GGA-PBEsol run on rhombohedral CoFe₂Pd (space group #166) finished: volume = 12 Å³/atom
GGA-PBEsol run on CrAlB3 (space group Cm), -3% biaxial strain in the (001) plane finished: volume = 9 Å³/atom
GGA-PBEsol run on rhombohedral C₂HfN₃Nb₄ (space group #160), 8 GPa finished: volume = 11 Å³/atom
r2SCAN meta-GGA run on HfZr2GeO8 (space group Amm2) finished: volume = 11 Å³/atom
GGA-PBEsol run on Zn2STe (space group P63mc) finished: volume = 23 Å³/atom
PBE+D3(BJ) run on AlBNP (space group P-6m2), at 1 GPa finished: volume = 14 Å³/atom
DFT-LDA run on rock-salt LaN finished: volume = 18 Å³/atom; vs observed: volume 18.30 Å³/atom (diffraction)
GGA-PBE run on tetragonal HgSeSnTe (space group #123) finished: volume = 29 Å³/atom
SevenNet-0 (machine-learned potential) run on hexagonal NW (space group #194) finished: volume = 10 Å³/atom; vs observed: NW (P-6m2): volume 10.23 Å³/atom (diffraction)
MACE-MPA-0 (machine-learned potential) run on Ba2MnSnO6 (space group P-3m1) finished: volume = 16 Å³/atom
rev-vdW-DF2 run on monoclinic H₃TeCCl₃ (space group #14), [010] axis strained uniaxially by -1% finished: volume = 18 Å³/atom; vs observed: unstrained H3TeCCl3 (P21/c): volume 18.84 Å³/atom (diffraction)
SevenNet-l3i5 (machine-learned potential) run on tetragonal AlO₆Sr₂Ta (space group #123) finished: volume = 12 Å³/atom